DFT results

| Crystal | Symmetry | Case | Theory | Remark | Net moment [μB/atom] | experiment |
|---|---|---|---|---|---|---|
| Rh2Ni3 | R-3m | (10-11) surface, 8.9 Å film | HSE | - | 0.86 | - |
| Mg4MnSTe4 | I-4 | (100) surface, 4.9 Å film | GGA-PBEsol | - | 0.50 | - |
| Fe<sub>2</sub>Ir<sub>5</sub>Ni<sub>2</sub> | - | slab model of the (001) surface, thickness: approx. 11 Å, indexing: ordered cell, substitution: Mn for outermost Fe | r²SCAN | - | 0.80 | - |
| strontium cobalt tungstate | I4/m | - | r²SCAN | not the ground state | 0.30 | - |
| Ir<sub>2</sub>Co<sub>5</sub>(001) slab | C2/m | d<sub>slab</sub> = 11.2 Å | r²SCAN | doubtful: two programs disagree under PBEsol | 1.72 | - |
| Fe<sub>2</sub>Co<sub>2</sub>Ge | - | slab model of the (0001) surface, with a thickness of about 12 Å, orientation given in the ordered crystal's own axes | HSE | - | 1.87 | - |
| Rb<sub>2</sub>PuCl<sub>6</sub>(10-10) slab | P-3m1 | d<sub>slab</sub> = 12.5 Å | PBEsol+U | - | 0.44 | - |
| orthorhombic LuFeO3 | Pnma | (100) surface, 5.5 Å film | HSE | - | 1.00 | - |
| Mn<sub>2</sub>FeGa | Fm-3m | - | HSE | - | 2.29 | Mn2FeGa (tetragonal Heusler (D0_22-type), I4/mmm): saturation moment per atom = 0.1775 μB (5 K, magnetometry) |
| A15 Fe(001) slab | Pm-3n | d<sub>slab</sub> = 11.6 Å | HSE | - | 2.96 | - |
| Co<sub>2</sub>PtNi<sub>8</sub>(001) slab | C2/m | d<sub>slab</sub> = 10.7 Å | HSE | doubtful: the cells may be in different spin or electronic states, so their differences needn't come from the stated change | 1.04 | - |
| VCoAs | Pnma | - | HISS | - | 0.99 | - |
| HfVAu<sub>4</sub>(110) slab | P4/mmm | d<sub>slab</sub> = 9.8 Å | r²SCAN | - | 0.37 | - |
| Li2RuSnO6 | Pnn2 | (100) surface, 7.4 Å film | GGA-PBEsol | - | 0.12 | - |
| YTiGe(100) slab | I4/mmm | d<sub>slab</sub> = 4.0 Å | r²SCAN | - | 0.59 | - |
| CrRh<sub>2</sub>(001) slab | I4<sub>1</sub>/amd | d<sub>slab</sub> = 11.3 Å | GGA-PBEsol | - | 0.54 | - |